Crystal & Space group & observed & Functional & Remark & Result \\
\hline
MnO (manganese(II) oxide) & Pca2_1 & MnO (Fm-3m): ordered moment 4.79 μB (for Mn) & hybrid DFT (HSE06) & - & largest atomic moment 4.01 μB; magnetisation 0.00 T; lead of parallel spins over the best other order -160 meV per magnetic atom \\
Cu2BeO3 & Cmc21 & - & r2SCAN+U & - & largest atomic moment 0.65 μB; magnetisation 0.00 T; lead of parallel spins over the best other order -70 meV per magnetic atom \\
KCuNiF6 & P2/m & - & r2SCAN+U & - & largest atomic moment 1.63 μB; magnetisation 0.00 T; size of the spin polarisation at Fermi level 0.00 %; lead of parallel spins over the best other order -115 meV per magnetic atom \\
KLiLa5MoTc4O18 & P21 & - & hybrid DFT (HSE06) & - & largest atomic moment 1.60 μB; magnetisation 0.00 T; lead of parallel spins over the best other order -193 meV per magnetic atom \\
BaGa3La5 & P-1 & - & DFT (r2SCAN) & the magnetic order is undecided & largest atomic moment 0.13 μB; magnetisation 0.04 T; size of the spin polarisation at Fermi level 5 % \\
Cu(SCN)2 (copper(II) thiocyanate) & P-1 & ordered moment 0.3 μB (triclinic chain structure, for Cu, 1.4 K, powder neutron diffraction) & r2SCAN+rVV10 & - & largest atomic moment 0.48 μB; magnetisation 0.00 T; lead of parallel spins over the best other order -19 meV per magnetic atom \\
lithiated spinel LiO2V & - & - & DFT (r2SCAN) & the magnetic order is undecided & largest atomic moment 1.40 μB; magnetisation 0.00 T \\
Cr2Cu2MnSr3W & P-3m1 & - & DFT (r2SCAN) & - & largest atomic moment 3.67 μB; magnetisation 0.00 T; size of the spin polarisation at Fermi level 0.00 % \\